With revTPSS, we obtain for Si7C3 (space group R3m, rhombohedral) (remark: doubtful: it includes the strain energy of another functional's geometry) a formation energy from the elements of 0.13 eV/atom. Calculations on Mg6S3SeTe2 (space group P3m1, trigonal) with PET-OMat-S (machine-learned potential) yield a formation energy from the elements of -1.17 eV/atom. Calculations on SnZnN2 (space group F-43m, cubic) with PET-OMAD-S (machine-learned potential) yield a formation energy from the elements of 0.03 eV/atom. With PBEsol, we obtain for CuMgO2 (space group R-3m, rhombohedral) a formation energy from the elements of -1.52 eV/atom. With r2SCAN, we obtain for Ge5Sn3 (space group Pm, monoclinic) a formation energy from the elements of 0.06 eV/atom. With PET-OMat-S (machine-learned potential), we obtain for TiWSe2Te2 (space group P3m1, trigonal) (remark: doubtful: it includes the strain energy of another functional's geometry) a formation energy from the elements of -0.53 eV/atom. With LDA, we obtain for Ge2SbGaTe5 (space group P3m1, trigonal) a formation energy from the elements of -0.12 eV/atom. With PBE+D4, we obtain for In4Te2SeS (space group P3m1, trigonal) (remark: doubtful: it includes the strain energy of another functional's geometry) a formation energy from the elements of -0.39 eV/atom. Calculations on SnPtSe4 (space group P-3m1) with r2SCAN+D3(BJ) yield a formation energy from the elements of -0.43 eV/atom. Calculations on cubic perovskite SnBaO3 with SCAN yield a formation energy from the elements of -2.50 eV/atom. With LAK, we obtain for a sheet of MoWTe4 (remark: doubtful: it includes the strain energy of another functional's geometry) a formation energy from the elements of -0.05 eV/atom. Calculations on SnHfPb2O6 (space group Pmm2, orthorhombic) with MACE-MPA-0 (machine-learned potential) yield a formation energy from the elements of -2.13 eV/atom. Calculations on In2TeO (space group Ima2, orthorhombic) with MACE-MPA-0 (machine-learned potential) (remark: doubtful: it relaxed to a cell whose proportions differ from the given one's by over 8%) yield a formation energy from the elements of -0.61 eV/atom. Calculations on Ti2ZrHfO8 (space group Pm, monoclinic) with PBE yield a formation energy from the elements of -3.22 eV/atom. Calculations on rock-salt InP with PBEsol yield a formation energy from the elements of -0.02 eV/atom. In the lab, InP (F-43m) shows a formation enthalpy of -75 kJ/mol (298 K, thermochemical tables). Calculations on SnZrPb2S6 (space group Cm, monoclinic) with PBEsol yield a formation energy from the elements of -0.68 eV/atom. With MACE-MPA-0 (machine-learned potential), we obtain for PbGe (space group R-3m, rhombohedral) (remark: doubtful: it includes the strain energy of another functional's geometry) a formation energy from the elements of 0.22 eV/atom. Calculations on NbPtSe4 (space group P21/m) with rev-vdW-DF2 yield a formation energy from the elements of -0.57 eV/atom. With PBEsol, we obtain for HfSi2C2Sn (space group P3m1, trigonal) a formation energy from the elements of 0.41 eV/atom. Calculations on Mo3WO12 (space group Pm, monoclinic) with r2SCAN+rVV10 yield a formation energy from the elements of -2.12 eV/atom. Calculations on PdPt3Ge2Si2 (space group Pm, monoclinic) with PBE yield a formation energy from the elements of -0.53 eV/atom. Calculations on ReWCr2Zr2 (space group C2/m, monoclinic) with PBE yield a formation energy from the elements of -0.17 eV/atom. With PBE, we obtain for Ti4S4SeTe3 (space group Pm, monoclinic) (remark: doubtful: it includes the strain energy of another functional's geometry) a formation energy from the elements of -0.95 eV/atom. With r2SCAN, we obtain for Zn2Hg3S3Se2 (space group Cm, monoclinic) (remark: doubtful) a formation energy from the elements of -0.48 eV/atom. With LDA, we obtain for GeSc2Te4 (space group Cmme, orthorhombic) a formation energy from the elements of -0.82 eV/atom. Calculations on ZrPbS2F2 (space group P4mm, tetragonal) with SevenNet-0 (machine-learned potential) yield a formation energy from the elements of -1.88 eV/atom. Calculations on AgSb2Au (space group Cmmm, orthorhombic) with LDA yield a formation energy from the elements of 0.23 eV/atom. Calculations on TiPbNAs (space group P3m1, trigonal) with PBEsol (remark: doubtful: it includes the strain energy of another functional's geometry) yield a formation energy from the elements of -0.45 eV/atom. With PBEsol, we obtain for SnGe7 (space group P-43m, cubic) a formation energy from the elements of 0.03 eV/atom. With PBE, we obtain for Ga6Hf2C (space group Fm-3m, cubic) (remark: doubtful: it includes the strain energy of another functional's geometry) a formation energy from the elements of 0.23 eV/atom. With PET-OMat-S (machine-learned potential), we obtain for Zn3S2Se (space group P2/m, monoclinic) a formation energy from the elements of -0.48 eV/atom. With WC, we obtain for GaAl3N4 (space group Pmc21) (Pmc21 order with 42% unlike pairs) (remark: doubtful: it includes the strain energy of another functional's geometry) a formation energy from the elements of -1.23 eV/atom.